DFT results

tetragonal Ba₂HfSe₄ (I4/mmm), +1.5% (001) biaxial strain
functional: r2SCAN
remark: without LO-TO splitting
highest zone-center phonon: 210 cm⁻¹

rhombohedral Ba₂CuO₂F (R3̄m)
functional: LDA+U
remark: without LO-TO splitting
highest zone-center phonon: 660 cm⁻¹

rhombohedral HfGeS₂ (R3̄m)
functional: PET-OMat-S (machine-learned potential)
remark: without LO-TO splitting
highest zone-center phonon: 347 cm⁻¹

t-ZrO₂
functional: r2SCAN
remark: without LO-TO splitting
highest zone-center phonon: 647 cm⁻¹
measured: highest zone-centre phonon 648 cm⁻¹ (tetragonal, powder, Raman spectroscopy)

trigonal Pt₇Ni₂ (P3̄1m), +2.4% (112̄0) biaxial strain
functional: PBEsol
remark: without LO-TO splitting
highest zone-center phonon: 192 cm⁻¹

MgYSn2 (P4/mmm)
functional: PET-OMat-S (machine-learned potential)
remark: without LO-TO splitting
highest zone-center phonon: 202 cm⁻¹

Hf5Co (P4/mmm)
functional: PBEsol
remark: without LO-TO splitting
highest zone-center phonon: 163 cm⁻¹

orthorhombic BaZn₃O₄ (Cmmm)
functional: N12
remark: without LO-TO splitting
highest zone-center phonon: 599 cm⁻¹